compound & space group & functional & calculated energy band gap [eV] & measured \\
\hline
cotunnite-type CaH$_{2}$ & Pnma & HSE06@PBE & 4.16 & - \\
SSn & Pnma & PBE0 & 1.74 & band gap 1.01 eV (powder, diffuse reflectance spectroscopy) \\